Simulation summary

compound; space group; system; functional; average volume per atom [Å3/atom]; observed
orthorhombic Hf2WTi2N5; Imm2; -; DFT (r2SCAN); 10.5; -
antifluorite Li2Se; Fm-3m; -; MS2; 17.7; volume = 18.05 Å³/atom (diffraction)
CdHgO2; P4/mmm; -1.5% biaxial strain in the (001) plane; DFT (PBE); 14.3; unstrained CdHgO2 (C2/m): volume = 15.04 Å³/atom (diffraction)
orthorhombic SnSi4C5; Imm2; biaxial ε_∥ = -1%, (001) plane; GFN1-xTB (tight binding); 11.5; -
cubic Fe3Sn; Fm-3m; -; DFT (PBEsol); 13.0; Fe3Sn (P63/mmc): volume = 13.98 Å³/atom (diffraction)
cubic W2MoCo; Fm-3m; +1.6% [111] uniaxial strain; DFT (PBEsol); 14.4; -
trigonal SnSi7C8; P3m1; +3% [11-20] uniaxial strain; DFT (PBE); 11.4; -
orthorhombic Zn7SSe6; Imm2; -; DFT (PBEsol); 21.9; -
trigonal WMoTa2S8; P3m1; P = 2 GPa; rev-vdW-DF2; 17.9; -
Ga3PAsSb; P3m1; -; PET-OMat-S (machine-learned potential); 24.8; -
GeSb2Te4; R-3m; -; WC; 29.6; -
CrB-type VB; Cmcm; biaxial ε_∥ = +1.5%, (001) plane; PET-OMat-S (machine-learned potential); 9.3; unstrained VB (Cmcm): volume = 9.16 Å³/atom (295 K, diffraction)